Calculated properties

yttrium tantalate [P-4m2, no. 115] by DFT-PBEsol -> cell volume per atom 11 Å³/atom; vs experimental value: YTaO4 (P2/c): volume 12.21 Å³/atom (diffraction)
VPtNi [Imm2] by RPBE -> cell volume per atom 13 Å³/atom
Hf2Zr2CN3 [R-3m, no. 166], ε_biax = +3% in the (0001) plane by DFT-PBE -> cell volume per atom 13 Å³/atom
gallium indium nitride GaIn3N4 [P3m1, no. 156] by DFT-PBE -> cell volume per atom 15 Å³/atom
MnPtAgAl [F-43m] by DFT-PBEsol -> cell volume per atom 15 Å³/atom
tin lead zirconium oxide SnPbZr2O6 [Pmm2, no. 25], [010] axis strained uniaxially by -0.75% by SevenNet-l3i5 (machine-learned potential) -> cell volume per atom 15 Å³/atom
HgMnSbO4 [P4322] by PBE+U -> cell volume per atom 15 Å³/atom
beryllium cadmium oxide BeCd3O4 [I-42m, no. 121] by DFT-PBEsol -> cell volume per atom 13 Å³/atom
SiGe [Imm2] by PET-OMAD-S (machine-learned potential) -> cell volume per atom 21 Å³/atom
IrCo2Cu2Al10 [P4mm], +2% biaxial strain in the (001) plane by DFT-PBEsol -> cell volume per atom 16 Å³/atom
intermetallic ZrZn2In [P4/mmm, no. 123] by revPBE -> cell volume per atom 19 Å³/atom
Pd2Ni2GeSi3 [Pm], +3% biaxial strain in the (001) plane by DFT-PBEsol -> cell volume per atom 14 Å³/atom
magnesium zinc oxide MgZnO2 [P-4m2, no. 115], ε_biax = -1% in the (001) plane by SevenNet-l3i5 (machine-learned potential) -> cell volume per atom 12 Å³/atom
RbHg2AsSe [I-4m2, no. 119] by DFT (r2SCAN) -> cell volume per atom 34 Å³/atom
Cu2ZnGeSe4 [I-4], -3% uniaxial strain along [110] by DFT-PBEsol -> cell volume per atom 21 Å³/atom; vs experimental value: unstrained Cu2ZnGeSe4 (I-42m): volume 21.73 Å³/atom (diffraction)
GaAlAsSb [R3m, no. 160] by DFT-PBE -> cell volume per atom 27 Å³/atom